First-principles data

calcium in a 700 nm film of Ga<sub>15</sub>In<sub>21</sub>N<sub>36</sub> with a doping density of 1×10^17 cm^-3 / VASP (PBE+U) / trap energy E<sub>T</sub> − E<sub>V</sub> 0.4412 eV / log10(τ<sub>SRH</sub>) -8.51 s / OCV 0.953 V / photovoltaic efficiency 7.76 % / dark current density (log10) -16.4 A/cm²
Ca-Nd-Ni compound Ca₂NdNi₄ in R3̄m, rhombohedral / r2SCAN / formation energy -0.18 eV atom⁻¹
(dimethylamino)triethyltin at 120 °C / B3LYP-D3(BJ) saddle energies with OrbMol vibrations in transition-state theory and a hole-coating simulation / log₁₀(exposure to coat the hole/(Pa·s)) 1.46 / common logarithm of the covered fraction of the less reactive surface -3.74
NaPb3 in Pm-3m, (111) surface / r²SCAN+rVV10 / surface energy γ 0.45 J/m²
La-Sm-Al compound La₂SmAl₆ in P6/mmm, hexagonal / r2SCAN / mean atomic volume 24.8 Å^3/atom
KBrO3 in R3m / r2SCAN / formation energy -0.67 eV atom⁻¹ [measured: formation enthalpy = -0.7466 eV/atom (298 K)]
YCo<sub>2</sub>B<sub>2</sub> (103) in I4/mmm, NM calculation / r²SCAN+rVV10 / E<sub>vac</sub> − E<sub>F</sub> 3.99 eV
NaMgVO4 in Pnma / r2SCAN / mean atomic volume 12.1 Å^3/atom
GdCu in Pm-3m / r2SCAN / mean atomic volume 21.2 Å^3/atom [measured: volume = 21.47 Å³/atom (diffraction)]
Si: silicon with 1 C, 1 O and 2 Si added, structure e57003 / our DFT code (PBEsol) / energy relative to the initial configuration -0.69 eV
LaPa<sub>4</sub> in P4/nmm / r2SCAN / mean atomic volume 26.7 Å^3/atom
YCuSe<sub>2</sub> in P2<sub>1</sub>/c, H<sub>i</sub> / r²SCAN, against HSE06's band edges / donor depth below E<sub>c</sub> 1.05 eV / interstitial hydrogen acceptor energy E<sub>A</sub> − E<sub>V</sub> 0.89 eV / min(E<sub>T</sub> − E<sub>V</sub>, E<sub>C</sub> − E<sub>T</sub>) for the deepest defect level 0.89 eV